According to LDA, NaGaSiO4 [I212121] (at 3 GPa) has a hole effective mass (harmonic mean over directions) of 3.211 m0.
At the PBE level, an ultrathin sheet of MoS₂ (in-plane εxx = εyy = +1%) shows a lowest ω_opt(Γ) (< 0 if imaginary) of 273.5 cm⁻¹.
At the PBEsol level, SnSi [F-43m] (-4.5% biaxial strain in the (111) plane) shows a lowest ω_opt(Γ) (< 0 if imaginary) of 358.9 cm⁻¹.
At the optB86b-vdW level, InNbCSn [P3m1] (at 0.5 GPa) shows an electronic density of states near the Fermi level (within about 0.2 eV) of 0.473 states/eV per atom and a mean Fermi speed of 3.573 10⁵ m/s.
At the r2SCAN+rVV10 level, HfZrTi₂S₈ [C2/m] (remark: doubtful: the gap is so narrow that the bands may be crossed or inverted) shows a calculated smallest valence-to-conduction band gap at the same k-point of 0.117 eV.
At the AM05 level, InLiO [P4/mmm] shows an electronic density of states near the Fermi level (within about 0.2 eV) of 0.149 states/eV per atom.
According to LDA, Li₈ZrO₆ [R3̄] has a calculated smallest valence-to-conduction band gap at the same k-point of 5.101 eV.
According to PBEsol, B2 NiAl [Pm3̄m] (lattice parameters set to IrAl values) has an electronic density of states near the Fermi level (within about 0.2 eV) of 0.466 states/eV per atom, a mean Fermi speed of 6.905 10⁵ m/s, a GH of 52.23 GPa, a polycrystalline Young's modulus (Hill) of 131.9 GPa, an elastic tensor component C11 of 128.6 GPa and an elastic tensor component C12 of 74.87 GPa. In the lab, unstrained NiAl (Pm-3m) shows a Young's modulus of 193 GPa (polycrystal, 295 K) and a C12 of 143.2 GPa (single crystal). In the lab, unstrained NiAl (B2, Pm-3m) shows a shear modulus of 71.5 GPa (298 K). In the lab, unstrained NiAl (Pm-3m) shows a C11 of 204.6 GPa (single crystal).
According to LDA, PbCaF4 [R-3m] has a hole effective mass (harmonic mean over directions) of 4.533 m0.
At the r2SCAN level, Sc2GaAlO6 [R3] (remark: doubtful) shows an electron band mass of 2.80 m0.
At the PBE+D3(BJ) level, TaMoS₂Se₂ [P3m1] shows a volume per atom of 19.3 Å^3/atom.
According to PBEsol, ScInN₂ [R3̄m] (-2% (0001) biaxial strain) has a volume per atom of 11.5 Å^3/atom.
According to PBE, PtCo₂Ni [P3m1] (-1.6% [11̄00] uniaxial strain) has an electronic density of states near the Fermi level (within about 0.2 eV) of 0.852 states/eV per atom, a mean Fermi speed of 3.646 10⁵ m/s, a spin polarization near the Fermi level of -59.70 % and a highest spin moment of any atom of 1.810 μ_B.
According to PBEsol, W₃MoO₁₂ [Pmm2] has a cell parameter a of 5.320 Å, a b-axis length of 10.64 Å, a lattice constant c of 3.937 Å, a theoretical density of 6.253 g/cm3, a nearest-neighbor distance averaged over all atoms of 1.827 Å and a smallest first-neighbour distance of oxygen of 1.719 Å.
According to rev-vdW-DF2, AgPb₄O₄Cl [P4/n] (-1.5% (001) biaxial strain) has a cell parameter a of 8.129 Å, a lattice constant c of 6.351 Å, a theoretical density of 8.199 g/cm3, a nearest-neighbor distance averaged over all atoms of 2.290 Å, a smallest first-neighbour distance of lead of 2.234 Å and a maximum first-shell bond length around lead of 2.290 Å. When unstrained AgPb4O4Cl (P4/n) is measured, a = 8.197, c = 6.257 Å (diffraction).
According to HSE06, a sheet of BiSbI6 has a calculated band gap Eg of 2.93 eV.
At the r2SCAN level, Cs₂HfPCl [P6̄m2] shows an E_f of -0.90 eV atom⁻¹.
At the PBEsol level, Sc₃AlN₄ [I4/mmm] shows a volume per atom of 10.6 Å^3/atom.
According to PBE, hexagonal close-packed Zr (-1% [112̄0] uniaxial strain) has a cell parameter a of 3.233 Å, a lattice constant c of 5.185 Å, a theoretical density of 6.499 g/cm3, a nearest-neighbor distance averaged over all atoms of 3.182 Å, a smallest first-neighbour distance of zirconium of 3.182 Å and a maximum first-shell bond length around zirconium of 3.233 Å. In experiments on unstrained Zr (α, hP2, P63/mmc), a = 3.231 Å. In experiments on unstrained Zr (α, hcp, P63/mmc), the density is 6.5 g/cm³ (298 K).
According to MACE-MPA-0 (machine-learned potential), Sc2GaAl3N6 [Cm] has a GH of 70.24 GPa, a polycrystalline Young's modulus (Hill) of 182.9 GPa, a polycrystalline Poisson's ratio ν (Hill average) of 0.302, a vL (polycrystal) of 8.140 km/s, a transverse wave speed cT in a polycrystalline solid of 4.337 km/s and a Debye temperature (elastic) of 629.6 K.
According to PET-OMat-S (machine-learned potential), Pt₃ZnO₆ [Cmmm] (+1.5% [100] uniaxial strain) has a volume per atom of 11.7 Å^3/atom.
According to PBEsol, ScSn2BiO6 [Amm2] has an electronic density of states near the Fermi level (within about 0.2 eV) of 0.418 states/eV per atom.
According to PBEsol, GeSi₄ [R3m] (-1.5% (0001) biaxial strain) has a lattice strain Δd/d0 of the (0001) planes of 0.682 %.
According to SevenNet-l3i5 (machine-learned potential), WFe₂B₃ [Amm2] has a lowest ω_opt(Γ) (< 0 if imaginary) of 108.7 cm⁻¹.
At the SevenNet-0 (machine-learned potential) level, MnSiO₄ [Cmmm] (ε_biax = +1% in the (001) plane, all other strains zero) shows a strain-induced change in total energy of 2.594 meV per atom and a mean in-plane stress (negative in compression) of 4.552 GPa.
At the PBEsol level, Ba2AlTaO6 [Fm-3m] shows an E_f of -3.12 eV atom⁻¹.
At the rVV10 level, Al₂B₂N₃As [Pmm2] shows a lowest ω_opt(Γ) (< 0 if imaginary) of 30.04 cm⁻¹.
At the LDA level, Al₂NP [P3m1] (+1.2% (101̄0) biaxial strain) shows a strain-induced change in total energy of 2.851 meV per atom and a mean in-plane stress (negative in compression) of 2.748 GPa.
According to HSE06@PBE, PbZrO₃ [I4/mcm] has a calculated smallest valence-to-conduction band gap at the same k-point of 3.301 eV.
At the revPBE level, B2 NbRu [Pm3̄m] shows an electronic density of states near the Fermi level (within about 0.2 eV) of 1.632 states/eV per atom and a mean Fermi speed of 3.005 10⁵ m/s.
According to PBE, Zr₂NSe [P4/mmm] has a theoretical density of 6.903 g/cm3, a nearest-neighbor distance averaged over all atoms of 2.548 Å, a cell parameter a of 3.603 Å, a lattice constant c of 5.103 Å and an average Se-site bond length (6 nearest neighbors) of 2.549 Å.
According to PBEsol, NaLiS [P6₃/mmc] has an electron band mass of 0.29 m0.